compound  space group  case  functional  remark  calculated bandgap [eV]  experiment
tetragonal TiFeAs  P4/nmm  no spin  r²SCAN  -  0.00  -
hexagonal V2OsC  P63/mmc  -  r²SCAN  -  0.00  -
rhombohedral Th2Co15Cu2  R-3m  -  PBE  -  0.00  -
orthorhombic CsBaPS4  Pnma  -  r2SCAN+rVV10  -  2.66  -
monoclinic PdSeO3  P21/m  -  HSE06  -  2.84  PdSeO3 (P21/m): optical gap 2.71 eV (nanostructure, 2 layers, UV-vis absorption)
orthorhombic PrRhBi  Pnma  -  PBE  4f levels left out  0.00  -
tetragonal MgSnN2  P4/mmm  -  r²SCAN  -  0.00  MgSnN2 (alloy, Fm-3m): band gap 2.3 eV
KPt2B  I4/mmm  -  r²SCAN  -  0.00  -
monoclinic NaLu2HF6  C2/m  -  HSE06  -  6.63  -
NaBiHf2O6  R3  -  HSE06  -  4.30  -
K2CoH7  P42nm  -  r²SCAN  -  2.73  -
sulvanite Cu3NbTe4  -  -  HSE06  -  1.52  -
rhombohedral NaScTe2  R-3m  -  r2SCAN+rVV10  -  0.95  band gap 1.2 eV (powder, optical absorption)
orthorhombic RbGeH3  Pnma  -  HSE06  -  3.33  -
rhombohedral LiPbIrF6  R3  -  HSE06  -  4.17  -
pyrite-type RuTe2  -  -  HSE06  -  0.74  band gap 0.39 eV (single crystal, optical absorption)
tetragonal RbBa2Ta3O10  I4mm  -  HSE06  -  3.29  -
rhombohedral CsK2Au3Sb2  R-3m  -  DD-RSH-CAM with spin-orbit coupling  -  1.48  -
tetragonal Mg4ReN5  I4  -  HSE06  -  2.19  -
tetragonal CuCd2InSe4  I-42m  -  HSE06  -  1.04  CuCd2InSe4 (alloy, F-43m): band gap 1.05 eV
K2SiF6  P-3m1  -  DD-RSH-CAM  -  14.56  K2SiF6 (Fm-3m): optical gap 9.6 eV (powder, 7.3 K, exciton peak in synchrotron VUV luminescence excitation spectrum)
RbNaO2  P63/mmc  -  HSE06  -  3.25  -
cubic Laves phase HfFe2  -  -  PBE  -  0.00  -
orthorhombic Cu2SiSe3  Imm2  -  HSE06  -  0.63  -
orthorhombic MnCl3  Fddd  -  r2SCAN+U  -  1.07  -
hexagonal Na3Bi  P63/mmc  -  r2SCAN+rVV10  -  0.09  Na3Bi (P63/mmc): band gap 0.3 eV (film, 2 layers, 5 K, scanning tunnelling spectroscopy)
orthorhombic RbGdHgS3  Cmcm  -  r²SCAN  -  2.34  -
trigonal Ti2PTe2  P-3m1  -  rev-vdW-DF2  -  0.00  Ti2PTe2 (rhombohedral tetradymite type, R-3m): band gap 0 eV (metallic, no gap)
SrCrO4  I41/a  -  PBE  -  2.37  SrCrO4 (monazite-type, P21/c): band gap 2.45 eV (optical absorption)
orthorhombic Na2BeCl4  Pnma  -  r2SCAN0  -  8.15  -
hexagonal Cr3CoSb4  P63/mmc  -  PBE  -  0.00  -
tetragonal CeCd2F8  I-42m  -  HSE06  -  4.32  -